Task: estimate the vdW-DF2 result for Cd2SeTe in R3m (+1.5% biaxial strain in the (0001) plane).
Answer: atomic volume 37 A^3/atom

Q: What does DFT-PBE give for Li2PdH4 in I4/mmm (+3% biaxial strain in the (001) plane)?
A: The atomic volume is 10 A^3/atom.

Task: estimate the DFT-PBEsol result for L10 CuNi (+4.5% isotropic strain within the (100) plane).
Answer: atomic volume 11 A^3/atom

Q: What does DFT-PBEsol give for NbMoO5 in Amm2 (-1% uniaxial strain along [001])?
A: The atomic volume is 13 A^3/atom.

Q: What does PET-OMat-S (machine-learned potential) give for AgKCsSbCl6 in P42/mmc, no. 131?
A: The atomic volume is 32 A^3/atom.

Q: What does MACE-MPA-0 (machine-learned potential) give for ZrHfSiO6 in P3m1, no. 156?
A: The atomic volume is 10 A^3/atom.

Task: estimate the DFT-PBE result for SnCO4 in C2, no. 5 (at p = 7.5 GPa).
Answer: atomic volume 11 A^3/atom

Q: What does DFT-PBEsol give for ordered BaZr0.5Ti0.5O3 in Pmm2, no. 25 (under uniaxial strain of +1.5% in the [001] direction)?
A: The atomic volume is 14 A^3/atom.

Q: What does CHGNet 0.3.0 (machine-learned potential) give for CoScSi in Pnma, no. 62?
A: The atomic volume is 15 A^3/atom.

Q: What does MACE-MPA-0 (machine-learned potential) give for ordered Zr0.25Ti0.75Si in Pm, no. 6 (under uniaxial strain of -2% in the [010] direction)?
A: The atomic volume is 15 A^3/atom.

Task: estimate the DFT-r2SCAN result for In5AlAs6 in Cm (-1.5% uniaxial strain along [100]).
Answer: atomic volume 27 A^3/atom

Task: estimate the DFT-PBEsol result for SnBaGe2O7 in Imma, no. 74.
Answer: atomic volume 12 A^3/atom

Task: estimate the revPBE result for GaAl3N4 in P3m1.
Answer: atomic volume 11 A^3/atom

Q: What does DFT-PBE give for ordered ZrSi0.5Ge0.5 in Pmmm, no. 47 (remark: doubtful)?
A: The atomic volume is 19 A^3/atom.

Q: What does DFT-PBE give for ordered Sn0.25Ge0.375Si0.375 in Cm, no. 8 (under uniaxial strain of +1.6% in the [001] direction)?
A: The atomic volume is 26 A^3/atom.

Q: What does PET-OMat-S (machine-learned potential) give for SnZrPbBaO6 in P4mm, no. 99 (at p = 5 GPa)?
A: The atomic volume is 14 A^3/atom.

Q: What does DFT-PBEsol give for ordered Si0.5Ge0.25Sn0.25 in Cm, no. 8?
A: The atomic volume is 24 A^3/atom.

Q: What does DFT-PBE give for Si2TeS3 in C2?
A: The atomic volume is 27 A^3/atom.

Task: estimate the DFT-PBEsol result for AlLiZn in P4mm, no. 99.
Answer: atomic volume 17 A^3/atom

Task: estimate the PBE+D3 result for zincite (ZnO).
Answer: atomic volume 12 A^3/atom
Experiment gives ZnO (P63mc) a volume of 11.90 Å³/atom (293 K, diffraction).

Task: estimate the rigid-ion Morse (force field) result for Ti3Ba4O10 in Cmce, no. 64 (remark: doubtful).
Answer: atomic volume 14 A^3/atom

Q: What does PET-OMat-S (machine-learned potential) give for Cd2HfGeO6 in R3?
A: The atomic volume is 12 A^3/atom.

Task: estimate the DFT-r2SCAN result for Pb4S3Te in R-3m.
Answer: atomic volume 29 A^3/atom

Task: estimate the PET-OMat-S (machine-learned potential) result for ordered YMg1.5Cd2.5 in Amm2, no. 38.
Answer: atomic volume 25 A^3/atom